Calculated properties

[DFT (LDA)] Mn₃Pt₄Cu (space group P4/mmm, tetragonal) (remark: not the ground state): total magnetic moment per atom = 1.46 μB per atom
[PET-OMat-S (machine-learned potential)] Pb₄SnSe₂Te₃ (space group R3̄m, rhombohedral): lowest ω_opt(Γ) (< 0 if imaginary) = -30.97 1/cm
[r2SCAN+rVV10] Hf₂SnS₄Se₂ (space group P3m1, trigonal), biaxial ε∥ = -0.75%, (0001) plane: volume = 23.3 Å3/atom
[DFT-PBEsol] InCr4NiSe8 (space group F-43m), +1.5% uniaxial strain along [001] (remark: doubtful): volume = 20.3 Å3/atom
[r2SCAN+rVV10] PtSi₂O₄ (space group P2₁/c, monoclinic), -2% [100] uniaxial strain (remark: doubtful): hole conductivity effective mass (directional harmonic mean) = 0.702 mₑ
[DFT-PBEsol] MnPtPd₂ (space group P4/mmm, tetragonal): density of states within about 0.2 eV of the Fermi energy = 1.026 states/eV per atom, Fermi velocity averaged over the Fermi surface = 3.255 10⁵ m/s, near-EF spin polarization = 14.76 %, G_Hill = 81.38 GPa, aggregate Young's modulus Y (VRH) = 215.1 GPa, second-order elastic constant C11 = 266.8 GPa
[MS1] RbScTe₂ (space group R3̄m, rhombohedral): enthalpy of formation = -1.35 eV atom⁻¹
[HSE06+D3] carbon disulphide (CS₂) (space group P4₂/mnm, tetragonal) (remark: without LO-TO splitting): highest-frequency Γ mode without LO–TO splitting = 1552 1/cm; vs observed: CS2 (Cmce): highest zone-centre phonon = 1530 cm⁻¹ (ATR infrared)
[PET-OMat-S (machine-learned potential)] CoNi₁₂Cu₃ (space group P4/mmm, tetragonal): volume = 10.9 Å3/atom
[PET-MAD-S 1.6 (machine-learned potential)] In₂AlBAs₄ (space group Amm2, orthorhombic): volume = 22.9 Å3/atom
[BEEF-vdW] Cr₂B₃ (space group Cmcm, orthorhombic), -1% [010] uniaxial strain: volume = 7.8 Å3/atom; vs observed: unstrained Cr2B3 (Cmcm): volume = 8.10 Å³/atom (diffraction)
[DFT-r2SCAN] Cd2HgS3 (space group I4/mmm): density of states within about 0.2 eV of the Fermi energy = 0.158 states/eV per atom
[PBEsol+D3(BJ)] C₁₀H₁₂As₂O₄ (space group P1̄, triclinic) (remark: doubtful): hole conductivity effective mass (directional harmonic mean) = 5.976 mₑ
[rev-vdW-DF2] SnPt₃Te₈ (space group P3̄m1, trigonal): volume = 26.4 Å3/atom
[DFT-PBEsol] ZnCuSi₂O₆ (space group R3, rhombohedral): enthalpy of formation = -2.05 eV atom⁻¹
[PET-OMAD-S+D3(BJ) (machine-learned potential)] C₄Cl₃CoO₄Si (space group R3, rhombohedral): second-order elastic constant C11 = 9.63 GPa, second-order elastic constant C12 = 9.40 GPa, second-order elastic constant C13 = 1.21 GPa, second-order elastic constant C33 = 20.33 GPa, second-order elastic constant C44 = 3.07 GPa
[rMS-RPBEl] Sr₂PtCd (space group R3m, rhombohedral): calculated band gap = 0.00 eV
[WC] Au₃Cu₂ (space group R3̄m, rhombohedral), lattice fixed to that of Pd₃Cu₂: density of states within about 0.2 eV of the Fermi energy = 0.286 states/eV per atom
[DFT-r2SCAN] Yb₄SiSe₃ (space group Fmmm, orthorhombic) (remark: doubtful: the average over energy may be far from the value at the Fermi level itself, and can even change the other way): density of states within about 0.4 eV of the Fermi energy = 6.167 states/eV per atom
[DFT-PBEsol] zinc-blende SiGe (space group F4̄3m, cubic), -2.4% [001] uniaxial strain: volume = 21.0 Å3/atom
[DFT (LDA)] PuB12 (space group Fm-3m), +1% uniaxial strain along [001]: density of states within about 0.4 eV of the Fermi energy = 0.293 states/eV per atom, near-EF spin polarization = 32.09 %, highest spin moment of any atom = 4.184 μB
[HSEsol] Ti₂V₃Fe (space group R3̄m, rhombohedral): density of states within about 0.2 eV of the Fermi energy = 0.455 states/eV per atom, G_Hill = 82.26 GPa, aggregate Young's modulus Y (VRH) = 217.8 GPa, second-order elastic constant C11 = 302.6 GPa, second-order elastic constant C12 = 146.0 GPa, second-order elastic constant C13 = 155.7 GPa
[DFT (LDA)] TiSnPtS6 (space group R3), +2% biaxial strain in the (0001) plane (remark: doubtful: it relaxed to a cell whose proportions differ from the given one's by over 8%): strain energy Es = 6.956 meV/atom, average in-plane stress (σxx + σyy)/2 (tensile > 0) = 2.413 GPa
[DFT-r2SCAN] FeCo4Zn2Sn (space group P4/mmm) (remark: doubtful): volume = 12.4 Å3/atom